DFT results

formula & symmetry & system & theory & remark & result & expt. \\
\hline
hexagonal Y$_3$NiAlS$_7$ & P6$_3$ & As dopant on a S site (site 3 of 3), 1 of 14 replaced & DFT (PBEsol) & - & calculated widest gap near the Fermi level 0.702 eV; calculated gap between filled and empty levels 0.000 eV & - \\
M'-YTaO4 & P2/c & Sr substituting for Y, 1 in 4 & HISS & - & calculated widest gap near the Fermi level 5.623 eV; calculated gap between filled and empty levels 0.000 eV; net spin moment of the cell 1 μB; largest spin moment on one atom 0.248 μB & YTaO4 (P2/c): optical gap 5.1 eV (at an unstated temperature, from absorption and luminescence, on a powder) \\
NaH2S2O4 & C2 & Se substituting for O (site 3 of 4), 6.25% Se & HISS & doubtful: the cell isn't fully relaxed & calculated widest gap near the Fermi level 5.072 eV; calculated gap between filled and empty levels 5.072 eV & - \\
BaWN3 & P1 & neutral Ba vacancy (site 1 of 2), 30-atom cell & r2SCAN meta-GGA & doubtful & calculated widest gap near the Fermi level 0.575 eV; calculated gap between filled and empty levels 0.448 eV & - \\